First-principles data

TaCs9As8I6 in P4 by DD-r2SCANH with spin-orbit coupling -> DD-r2SCANH minimum direct gap minus fundamental gap 0.03 eV
V2GaInO6 in Pnma by r2SCAN+U -> enthalpy of formation -2.2 eV atom⁻¹
MnMo2WC2 in Pc by r²SCAN -> maximum on-site magnetic moment 2.85 Bohr magnetons, μ0M 0.00 T, abs((N_↑ − N_↓)/(N_↑ + N_↓)) at EF 0.00 %, energy of the lowest non-ferromagnetic order relative to the ferromagnetic state -43.6 meV per magnetic atom
alpha-Sr2CrO4 in I4/mmm, double counting: following, bands: pbesol, kelvin: 600 by PBEsol+DMFT at 600 K, paramagnetic -> energy gap from paramagnetic DMFT 0.0 eV, DFT+DMFT mass enhancement factor 3.48, linear specific-heat coefficient γ (DMFT, per f.u.) 44.2 mJ/(mol K²), DMFT local moment m_loc on long timescales 1.82 Bohr magnetons, instantaneous local moment (DFT+DMFT) 2.31 Bohr magnetons [measured: Sr2CrO4 (I4/mmm): band gap 0.3 eV (film, in-plane optical conductivity)]
In2GeSe4 in C2/m by AFQMC on cohesion (against r2SCAN+rVV10) -> AFQMC correction to the cohesive energy -0.09 eV atom⁻¹
Sc2GaTiO6 in Ibca by r2SCAN+U -> magnetic moment per atom 0.0 Bohr magnetons per atom
MgCN2 in R-3m by the RPA on the volume (on r2SCAN's orbitals) -> equilibrium volume V0 within the random phase approximation (RPA) 10.87 Å³ per atom
MnNa5OF5 in R3m by r2SCAN+U -> shear modulus 25 GPa, Young's modulus E 67 GPa
Ni20Co3B6 in Fm-3m, double counting: fixed, bands: pbesol, kelvin: 600 by PBEsol+DMFT at 600 K with a fixed double counting, paramagnetic -> energy gap from paramagnetic DMFT 0.0 eV, maximum persistent local moment μ_loc (one Cartesian component, paramagnetic DMFT) 1.64 Bohr magnetons, largest unscreened (instantaneous) local moment along one axis within DMFT 1.90 Bohr magnetons
ScZnO2 in P3m1 by r²SCAN -> enthalpy of formation -2.7 eV atom⁻¹
PdBaAs2 in Cmcm by r²SCAN -> magnetic moment per atom 0.0 Bohr magnetons per atom
Zn2Mn9Nb2Ti5 in C2 by r²SCAN (remark: the magnetic order is undecided) -> maximum on-site magnetic moment 3.34 Bohr magnetons, μ0M 0.00 T, abs((N_↑ − N_↓)/(N_↑ + N_↓)) at EF 0.00 %
Cu4PtPdNiCo3 in P4/mmm by r²SCAN -> crystallographic density Dx 10.98 g/cm^3, decomposition energy (negative if stable) 28 meV per atom, energy of cohesion 4.49 eV atom⁻¹, DOS at EF 0.57 per eV per atom
Co2Mo2Zr3Si2 in Amm2 by r²SCAN -> calculated Eg 0.0 eV
Nb2Sr3As4 in C2/m by r²SCAN -> maximum on-site magnetic moment 0.14 Bohr magnetons
FeSi in P4/mmm by r²SCAN -> crystallographic density Dx 6.34 g/cm^3, energy of cohesion 4.90 eV atom⁻¹, DOS at EF 0.106 per eV per atom [measured: FeSi (P213): density 6.162 g/cm³ (X-ray)]